Calculated properties

According to DFT (PBEsol), PtHfSe₄ [No. 10] (+1% biaxial strain in the (100) plane) has a computed bandgap energy of 0.00 eV.
According to DFT (PBE), WTi [No. 65] has an electronic density of states near the Fermi level (within about 0.2 eV) of 1.402 states/eV per atom and an avg. Fermi velocity v_F of 3.972 10⁵ m/s.
According to r2SCAN+rVV10, Al₄Ga₃P₂As₅ [No. 8] (-3% biaxial strain in the (010) plane, other dimensions held) has a computed smallest valence-to-conduction band gap at the same k-point of 1.727 eV.
At the r2SCAN+D3(BJ) level, antifluorite dimagnesium plumbide shows a V/N of 26.0 A^3/atom. Experimentally, it has a volume of 26.62 Å³/atom (diffraction).
At the mBJ level, HfLuNO₂ [No. 51] shows a computed smallest valence-to-conduction band gap at the same k-point of 2.724 eV.
At the DFT (r2SCAN) level, inverse spinel dicadmium stannate [No. 74] shows a bulk modulus B_0 of 137 GPa.
At the DFT (PBE) level, In5P4As [R3m] (+3% biaxial strain in the (0001) plane) shows a V/N of 28.3 A^3/atom.
According to PBE0@PBE, Ga₂AlN₃ [No. 44] (+1% biaxial strain in the (001) plane) has a computed bandgap energy of 4.36 eV. Experimentally, Ga2AlN3 (alloy, P63mc) has a band gap of 4.09 eV (film, photoluminescence peak).
At the SCAN level, ThGeSe [No. 139] (remark: doubtful) shows an electronic density of states near the Fermi level (within about 0.2 eV) of 0.146 states/eV per atom.
According to DFT (PBE), CoPtNi2 [R3m] has a net magnetic moment μ of 0.82 Bohr magnetons per atom.
At the DFT (PBEsol) level, TaTi₂NbSi₄ [No. 47] (at 16 GPa) shows a lattice constant a of 3.465 angstrom, a b-axis lattice constant of 4.267 angstrom, a c lattice constant of 7.394 angstrom, a theoretical density of 7.321 g/cm3, an average distance from each atom to its closest neighbor of 2.512 angstrom and a mean bond length between the Nb site and its 12 nearest neighbours of 2.729 angstrom.
At the DFT (PBEsol) level, Co₃MgO₄ [No. 156] (remark: not the ground state; without LO-TO splitting) shows a maximum zone-center phonon frequency (no LO-TO splitting) of 572 cm⁻¹.
At the PET-OMAD-S+D3(BJ) (machine-learned potential) level, Ga₃InTeSe₃ [No. 156] shows a single-crystal elastic constant C44 of 12.80 GPa and a VRH Poisson's ratio of 0.268.
According to DFT (PBE), NbPt3SSe7 [P3m1] (remark: doubtful: it includes the strain energy of another functional's geometry) has an E_f of -0.48 eV atom⁻¹.
According to SevenNet-l3i5 (machine-learned potential), Al₄ZnMgO₈ [No. 216] has a softest optical mode frequency at q = 0 (negative if unstable) of 194.4 cm⁻¹.
At the DFT-LDA level, scandium orthoniobate (ScNbO₄) [No. 115] shows a computed smallest valence-to-conduction band gap at the same k-point of 2.087 eV. In the lab, ScNbO4 (monoclinic wolframite-type, P2/c) shows a band gap of 4.8 eV (powder, UV-vis diffuse reflectance).